Calculated properties

| Crystal | Symmetry | Case | Functional | Remark | Result | lab value |
|---|---|---|---|---|---|---|
| ceria (CeO2) | - | - | DFT (PBE) | - | lattice parameter along the a axis 5.464 Å | a = 5.411 Å (fluorite, powder, after six TPR/OSC redox cycles, XRD) |
| Zn3MgO4 | I-42m | - | DFT (PBE) | - | lattice parameter along the a axis 4.621 Å; unit-cell parameter c 9.236 Å | - |
| Mo3NaSe3 | P63/m | Li substituting for Na, substituted fraction x = 1/4 | DFT (PBE) | - | lattice parameter along the a axis 8.863 Å; unit-cell parameter c 4.506 Å; ⟨dNN⟩ (dopant site, 12-fold coordination) 3.449 Å; lattice volume change on a per-atom basis 0.297 % | - |
| MoW3Si8 | P2/m | Al substituting for Si (site 4 of 4), substituted fraction x = 1/16 | DFT (PBE) | - | lattice parameter along the a axis 4.568 Å; lattice parameter b 4.562 Å; unit-cell parameter c 7.902 Å; ⟨dNN⟩ (dopant site, 10-fold coordination) 2.652 Å; lattice volume change on a per-atom basis 0.664 % | - |
| Bi2Mg2Ca | P-3m1 | - | DFT (PBEsol) | - | lattice parameter along the a axis 4.733 Å; unit-cell parameter c 7.598 Å; ρ 5.707 g/cm³; nearest-neighbor distance averaged over all atoms 2.987 Å; shortest nearest-neighbor distance 2.915 Å | a = 4.724, c = 7.651 Å (173 K, diffraction), density = 5.8 g/cm³ (Al2CaSi2 type, direct density measurement) |
| WTaCN | Pmm2 | - | DFT (r2SCAN) | - | lattice parameter along the a axis 2.861 Å; lattice parameter b 2.947 Å; unit-cell parameter c 5.079 Å | - |
| ScAl5N6 | R32 | C substituting for N (site 2 of 3), 8.33% C | DFT (PBE) | - | lattice parameter along the a axis 5.887 Å; unit-cell parameter c 12.84 Å; ⟨dNN⟩ (dopant site, 5-fold coordination) 2.066 Å; lattice volume change on a per-atom basis 1.427 % | - |
| RuTiO4 | Cmmm | In substituting for Ti, substituted fraction x = 1/4 | DFT (PBE) | doubtful | lattice parameter along the a axis 6.567 Å; lattice parameter b 6.673 Å; unit-cell parameter c 3.048 Å; ⟨dNN⟩ (dopant site, 6-fold coordination) 2.158 Å; lattice volume change on a per-atom basis 3.151 % | - |
| Mo7TiN8 | P3m1 | - | DFT (r2SCAN) | - | lattice parameter along the a axis 5.742 Å; unit-cell parameter c 5.598 Å | - |
| AlB3P4 | C2/m | - | rVV10 | - | lattice parameter along the a axis 11.44 Å; lattice parameter b 6.624 Å; unit-cell parameter c 7.413 Å; ρ 2.245 g/cm³; nearest-neighbor distance averaged over all atoms 1.936 Å; β angle of the conventional unit cell 105.0 degrees | - |
| GaSc3N4 | Pm | O substituting for N (next to 5 Sc), substituted fraction x = 1/16 | DFT (PBE) | - | lattice parameter along the a axis 4.527 Å; lattice parameter b 3.627 Å; unit-cell parameter c 6.361 Å; ⟨dNN⟩ (dopant site, 5-fold coordination) 2.219 Å; lattice volume change on a per-atom basis -0.247 % | - |
| GeSi3O8 | Immm | - | DFT (PBEsol) | - | lattice parameter along the a axis 5.472 Å; lattice parameter b 5.990 Å; unit-cell parameter c 6.037 Å | - |
| GaTiTaO6 | P42nm | - | DFT (PBE) | - | lattice parameter along the a axis 4.682 Å; unit-cell parameter c 9.065 Å | - |
| ScPO4 | I-4 | Zn substituting for Sc, substituted fraction x = 1/4 | DFT (PBE) | - | lattice parameter along the a axis 5.538 Å; unit-cell parameter c 7.974 Å; ⟨dNN⟩ (dopant site, 4-fold coordination) 1.932 Å; lattice volume change on a per-atom basis -7.686 % | - |
| Mo3WSTe7 | P3m1 | Bi substituting for Mo (site 2 of 3), with 11.1% bismuth | rev-vdW-DF2 | - | lattice parameter along the a axis 3.540 Å; unit-cell parameter c 27.68 Å; ⟨dNN⟩ (dopant site, 6-fold coordination) 3.035 Å; lattice volume change on a per-atom basis 2.975 % | - |
| VMoWS6 | Cm | - | r²SCAN+D3(BJ) | - | lattice parameter along the a axis 12.12 Å; lattice parameter b 3.174 Å; unit-cell parameter c 9.468 Å; ρ 5.526 g/cm³; nearest-neighbor distance averaged over all atoms 2.368 Å; β angle of the conventional unit cell 120.4 degrees | - |
| Bi3Sb3SeTe8 | P1 | Sn substituting for Bi (site 3 of 3), 1 in 6 | PBE+D3(BJ) | - | lattice parameter along the a axis 4.274 Å; lattice parameter b 10.34 Å; unit-cell parameter c 11.33 Å; ⟨dNN⟩ (dopant site, 6-fold coordination) 3.123 Å; lattice volume change on a per-atom basis -0.836 % | - |
| Fe3Al | Fm-3m | - | DFT (PBE) | - | lattice parameter along the a axis 5.756 Å; ρ 6.774 g/cm³; nearest-neighbor distance averaged over all atoms 2.493 Å; shortest nearest-neighbor distance 2.493 Å | a = 5.78 Å (face-centred cubic), density = 6720 kg/m³ (DO3, nominal Fe3Al, alloy listed with about 2.5 wt% Cr and 1 wt% Nb) |
| InSc2BN4 | Cm | - | DFT (PBEsol) | - | lattice parameter along the a axis 11.40 Å; lattice parameter b 3.434 Å; unit-cell parameter c 5.737 Å; ρ 4.570 g/cm³; nearest-neighbor distance averaged over all atoms 1.832 Å; β angle of the conventional unit cell 118.5 degrees | - |
| AlGa2InSe6 | R3 | - | DFT (PBEsol) | - | lattice parameter along the a axis 6.571 Å; unit-cell parameter c 17.68 Å | - |
| Al3Ga3P2As4 | P3m1 | - | DFT (PBEsol) | - | lattice parameter along the a axis 3.960 Å; unit-cell parameter c 19.39 Å | - |
| Sc2GaInN4 | P3m1 | - | DFT (r2SCAN) | - | lattice parameter along the a axis 3.463 Å; unit-cell parameter c 10.71 Å | - |
| SnCe2SiO8 | I-4m2 | - | DFT (PBE) | - | lattice parameter along the a axis 7.177 Å; unit-cell parameter c 6.654 Å | - |
| face-centered cubic Ru | - | Co on a lattice site, substituted fraction x = 1/27 | DFT (PBEsol) | - | lattice parameter along the a axis 3.757 Å; ⟨dNN⟩ (dopant site, 12-fold coordination) 2.645 Å; lattice volume change on a per-atom basis -0.822 % | - |